Computed values

In₄B₉Se₉ (#2); r²SCAN; mean atomic volume 26.0 A^3/atom
HfGa2Al (P4/mmm); r²SCAN; mean atomic volume 16.7 A^3/atom
Zr3Mn2Co6GeSb4 (R3m); r²SCAN; mean atomic volume 16.5 A^3/atom
YGa2 (P6/mmm); r²SCAN; mean atomic volume 20.8 A^3/atom [experiment: volume 21.10 Å³/atom (diffraction)]
BeCo₂N₂ (#6); r²SCAN; mean atomic volume 8.9 A^3/atom
Sn₃W₂O₉ (#176); r²SCAN; mean atomic volume 19.6 A^3/atom
Tm3S4 (Pmmm); r2SCAN+rVV10; mean atomic volume 22.5 A^3/atom
TmMgAgSb₂ (#156); r2SCAN+rVV10; mean atomic volume 25.6 A^3/atom
Rb3KBa4Ti4Nb4O24 (R3m); r²SCAN; mean atomic volume 13.3 A^3/atom
Sc₄MgB₄ON₂ (#160); r²SCAN; mean atomic volume 10.9 A^3/atom
ZnAl3ZrN5 (P21); r²SCAN; mean atomic volume 11.6 A^3/atom
Na₇CN₂ (#123); r²SCAN; mean atomic volume 24.1 A^3/atom
Cs₆TaVTe₈ (#31); r2SCAN+rVV10; mean atomic volume 44.9 A^3/atom
Ba₄GaAl₅WO₁₆ (#119); r²SCAN; mean atomic volume 17.0 A^3/atom
Sc₄P₃ (#166); r²SCAN; mean atomic volume 20.3 A^3/atom
SrCu₂Ge₂O₇ (#62); r2SCAN+U; mean atomic volume 13.1 A^3/atom